Calculated properties

[r2SCAN meta-GGA] VWN2 (space group P-62m): mean atomic volume = 9.4 Å³/atom
[r2SCAN meta-GGA] Sr2AgAs (space group R-3m): mean atomic volume = 34.2 Å³/atom
[HSE06 hybrid DFT] SrBi2O6 (space group P-31m): mean atomic volume = 15.9 Å³/atom [experimental value: volume = 15.77 Å³/atom (diffraction)]
[Stillinger-Weber (force field)] ordered Cd0.25Hg0.75Te (space group P-43m): mean atomic volume = 33.8 Å³/atom
[HSE06 hybrid DFT] rutile iridium dioxide, -2% uniaxial strain along [100]: mean atomic volume = 10.4 Å³/atom [experimental value: unstrained IrO2 (P42/mnm): volume = 10.68 Å³/atom (diffraction)]
[r2SCAN meta-GGA] Ti3W5 (space group I-4m2): mean atomic volume = 15.9 Å³/atom
[PET-OMAD-S (machine-learned potential)] NaRbTe (space group F-43m): mean atomic volume = 41.9 Å³/atom
[DFT (PBEsol)] Al3As2Bi (space group Imm2): mean atomic volume = 25.5 Å³/atom
[DFT (PBEsol)] KLaIn2I5Cl (space group P1): mean atomic volume = 44.1 Å³/atom
[DFT (PBEsol)] Sc2Te3 (scandium(III) telluride) (space group P21/m): mean atomic volume = 28.8 Å³/atom [experimental value: Sc2Te3 (Fddd): volume = 29.41 Å³/atom (298 K, diffraction)]
[DFT (PBEsol)] PdPt5Ag2 (space group P2/m): mean atomic volume = 15.2 Å³/atom
[r2SCAN meta-GGA] L12 Pt3In (space group Pm-3m), +1.5% uniaxial strain along [111]: mean atomic volume = 16.3 Å³/atom [experimental value: unstrained Pt3In (Pm-3m): volume = 15.86 Å³/atom (diffraction)]
[MACE-MPA-0+D3(BJ) (machine-learned potential)] NbOI2 (niobium oxide diiodide) (space group C2/m): mean atomic volume = 27.6 Å³/atom
[HSEsol] CaPtGe (space group Imm2), at 3 GPa: mean atomic volume = 18.7 Å³/atom [experimental value: CaPtGe (Pnma) at ambient pressure: volume = 19.59 Å³/atom (diffraction)]
[HSE06+D3] AlClBrI (space group P21/m): mean atomic volume = 40.6 Å³/atom
[PET-OMAD-S (machine-learned potential)] rock salt tin antimonide (space group Fm-3m): mean atomic volume = 28.1 Å³/atom [experimental value: volume = 28.79 Å³/atom (diffraction)]